DFT (PBEsol) run on PtAu (space group P-6m2), -0.5% uniaxial strain along [0001] finished: density of states within about 0.2 eV of the Fermi level = 0.527 states/eV per atom, mean Fermi velocity = 7.005 10⁵ m/s, energy relative to the unstrained cell = 0.211 meV/atom, uniaxial stress, positive in tension = -1.130 GPa
GFN1-xTB (tight binding) run on As1 Ga1 In1 P1 (space group No. 156), +3.6% shear, axes [1-100] and [11-20] finished: energy relative to the unstrained cell = 2.673 meV/atom, shear stress = 0.985 GPa
DFT (r2SCAN) run on Ba3ZrTi2O9 (space group Pmm2), at 8 GPa finished: longest distance from Zr to its first shell of neighbours = 2.112 Å, change in volume = -4.816 %
rev-vdW-DF2+U run on MgZnSe2 (space group Cm) finished: hole mass (harmonic mean over directions) = 0.392 m_e
HSE06@PBE run on GaB3N3As (space group Pmm2), at 2 GPa finished: computed smallest direct gap = 1.752 eV
DFT (r2SCAN) run on TiNiSi (space group F-43m) finished: mean electron mass = 0.93 electron masses
HSEsol run on spinel CuV2S4, external pressure of 6 GPa finished: computed band gap = 0.00 eV [measured: CuV2S4 (spinel, Fd-3m) at ambient pressure: band gap = 0 eV (a metal, no gap)]
PBE+D4 run on As2S3 (space group C2/m) finished: computed band gap = 0.77 eV [measured: As2S3 (amorphous): optical gap = 2.4 eV (optical absorption and photoconductivity)]
HSE03 run on Ba1 O6 Sc2 Zr1 (space group No. 123), constrained to the BaAl2ZrO6 lattice finished: computed band gap = 2.36 eV
DFT (r2SCAN) run on SiC (space group R3m), at 6 GPa finished: density of states within about 0.2 eV of the Fermi level = 0.131 states/eV per atom
DFT (PBE) run on Ge1 Ir3 Si2 Ti3 (space group No. 174), biaxially strained by -1% in the (0001) plane finished: density of states within about 0.2 eV of the Fermi level = 0.655 states/eV per atom
DFT (PBE) run on ordered Ga0.5Al0.5Sb (space group No. 12), biaxially strained by -1% in the (001) plane finished: volume = 23.4 Å³ per atom
DFT (PBE) run on B2 C5 Cr2 Lu5 (space group No. 65) finished: energy of formation = -0.23 eV per atom
PET-OMat-S (machine-learned potential) run on CuPt-ordered InGaAs2 (space group R3m), +1.6% biaxial strain in the (0001) plane finished: volume = 27.4 Å³ per atom
DFT (LDA) run on rhombohedral KNbO3 (space group No. 160), (0001) biaxial strain, ε_∥ = +2%, ε_⊥ = 0 finished: mean electron mass = 0.69 electron masses
PBE0@PBE run on Hg1 Mg3 S3 Se1 (space group No. 156) finished: computed band gap = 2.91 eV
PET-OMAD-S (machine-learned potential) run on Ruddlesden-Popper Sr2HfO4 (space group No. 139) finished: volume = 15.0 Å³ per atom
DFT (r2SCAN) run on Al1 As2 Ga2 P1 (space group No. 156), (11-20) biaxial strain, ε_∥ = +1.5%, ε_⊥ = 0 (remark: without LO-TO splitting) finished: top optical phonon = 402 cm⁻¹
DFT (LDA) run on Ge2SiC (space group P-6m2), at 1.5 GPa (remark: without LO-TO splitting) finished: top optical phonon = 510 cm⁻¹
SevenNet-l3i5 (machine-learned potential) run on Ga1 O4 Sb1 (space group No. 152) finished: shear modulus (Hill average) = 12.25 GPa, Young's modulus (Hill average) = 30.91 GPa, elastic constant C11 = 31.38 GPa, elastic constant C12 = 14.08 GPa, elastic constant C13 = 13.25 GPa, elastic constant C33 = 56.36 GPa
DFT (PBEsol) run on H2 K1 N1 (space group No. 82) finished: energy of formation = -0.39 eV per atom [measured: H2 K1 N1 (P21/m): formation enthalpy = -128.9 kJ/mol (single crystal, 298 K)]
RPBE run on O7 Ta2 Zn2 (space group No. 227) finished: mean electron mass = 0.32 electron masses
DFT (LDA) run on pyrargyrite (Ag3SbS3), biaxially strained by +1.2% in the (0001) plane finished: strain normal to the (0001) plane = -2.113 %
DFT (r2SCAN) run on CsCl-type RuGa finished: density of states within about 0.2 eV of the Fermi level = 0.852 states/eV per atom, mean Fermi velocity = 4.972 10⁵ m/s, Drude plasma energy (mean over directions) = 7.584 eV, resistivity times mean free path, ρλ (mean over directions) = 5.850 10⁻¹⁶ Ω m²
DFT (PBE) run on Sm6Co6As17 (space group I-43m) finished: volume = 19.9 Å³ per atom
HSE06@PBE run on Ag1 Nb1 O3 (space group No. 63), under uniaxial strain of +0.5% in the [001] direction finished: computed band gap = 2.88 eV [measured: unstrained Ag1 Nb1 O3 (Pbcm): band gap = 2.8 eV (polycrystal, UV-vis absorption)]
DFT (PBEsol) run on wurtzite GaSb (space group P63mc), +0.5% biaxial strain in the (0001) plane finished: energy relative to the unstrained cell = 0.465 meV/atom, mean in-plane stress, positive in tension = 0.589 GPa
GW (G0W0 from PBE) run on C1 O2 Sn2 (space group No. 119), external pressure of 6 GPa finished: computed band gap = 1.02 eV
DFT (LDA) run on Al2 Cd1 O6 Sn1 (space group No. 187) finished: volume = 11.8 Å³ per atom
DFT (PBE) run on N6 Nb5 Ta1 (space group No. 187), biaxially strained by +1.2% in the (0001) plane finished: strain normal to the (0001) plane = -0.605 %
MACE-MPA-0+D3(BJ) (machine-learned potential) run on Al4 S1 Se2 Te1 (space group No. 156) finished: elastic constant C44 = 8.04 GPa, Poisson's ratio (Hill average) = 0.285
GFN1-xTB (tight binding) run on ordered WS0.25Se1.75 (space group No. 156), biaxially strained by +1% in the (0001) plane finished: computed band gap = 1.07 eV